Computed values

At the DFT-PBEsol level, Zn<sub>2</sub>InAl<sub>3</sub>O<sub>8</sub> in R-3m shows an ε(0) of 10.

According to DFT (r2SCAN), BaSrBiBr in R-3m has an ε(0) of 11.

According to DFT-PBEsol, Li<sub>2</sub>Pb<sub>2</sub>Se<sub>3</sub> in C2/m (remark: doubtful) has an ε(0) of 39.

At the DFT (r2SCAN) level, wurtzite zinc monosulfide shows an ε(0) of 8. In the lab, ZnS (phase not stated) shows a static permittivity of 8.32 (298 K, eps11, clamped, at 10 kHz).

At the DFT-PBEsol level, GaPOS<sub>3</sub> in P1 (uniaxial [001] strain of -1.2%) shows an ε(0) of 8.

According to DFT (r2SCAN), La<sub>2</sub>InS<sub>4</sub>Cl in C2/m has an ε(0) of 20.

According to DFT-PBEsol, Cs6Au2IBr3 in C2 has an ε(0) of 6.

According to DFT-PBEsol, YInGa<sub>2</sub>N<sub>4</sub> in I-4 has an ε(0) of 13.

According to DFT (r2SCAN), Mg<sub>2</sub>Cd<sub>2</sub>SSe<sub>3</sub> in P3m1 (+2% biaxial strain parallel to (11-20), zero out-of-plane strain) has an ε(0) of 8.

At the r2SCAN+D3(BJ)-ATM level, LuF<sub>3</sub> (lutetium(III) fluoride) in Pm-3m (relaxed from Pm-3m) shows an ε(0) of 6. In the lab, LuF3 (Pnma) shows a static permittivity of 9.093 (along a, 295 K, polarized infrared reflectance).

At the DFT (r2SCAN) level, Ca2MgO3 in Immm (at 1.5 GPa) shows an ε(0) of 74.

At the DFT (r2SCAN) level, Rb<sub>3</sub>Bi<sub>3</sub>Te<sub>2</sub>SSe<sub>3</sub> in Cm shows an ε(0) of 44.